Simulation summary

formula & symmetry & case & functional & remark & highest-frequency Γ mode without LO–TO splitting [cm-1] & expt. \\
\hline
diamond cubic Si & Fd-3m & - & PBEsol & without LO-TO splitting & 509 & highest zone-centre phonon = 520.9 cm⁻¹ (Raman) \\
AlN & - & -0.5% (10$\bar{1}$0) biaxial strain & PBE & without LO-TO splitting & 714 & AlN (F-43m): highest zone-centre phonon = 646 cm⁻¹ (film, infrared spectroscopic ellipsometry) \\
hcp Mg & P63/mmc & -1.6% biaxial strain in the (11-20) plane & EAM (force field) & without LO-TO splitting & 342 & unstrained Mg (hcp, P63/mmc): highest zone-centre phonon = 7.23 THz (290 K, Γ3+ mode, from force-constant fit to measured phonon data) \\
SnGeSb$_4$Te$_8$ & Cm, #8 & - & PET-OMAD-S (machine-learned potential) & without LO-TO splitting & 158 & - \\